First-principles data

fluorite-type PtAl2 in Fm-3m by MACE-MPA-0 (machine-learned potential) -> volume per atom 17 Å^3/atom; vs measured: volume 17.20 Å³/atom (diffraction)
Ag2CuPS4 in I-4 by PBEsol (remark: without LO-TO splitting) -> highest phonon wavenumber at q = 0 (without LO–TO splitting) 467 1/cm
YZr2Al in P4/mmm by optPBE-vdW -> DOS within ~0.2 eV of E_F 0.882 states/eV per atom
MnCoPtAl in F-43m by WC -> volume per atom 13 Å^3/atom
In3Al3P5As in P3m1 by r2SCAN -> theoretical minimum vertical band gap 1.360 eV
Mo2GaC in P-6m2 by SCAN -> volume per atom 13 Å^3/atom
KSmSe2 in R-3m, at 1.5 GPa by PBEsol+SOC -> magnetic moment per atom 1.2 μ_B/atom
Sr2LaFeO6 in Fm-3m, on the lattice of Ba2LaFeO6 by r2SCANh -> theoretical energy band gap 1.7 eV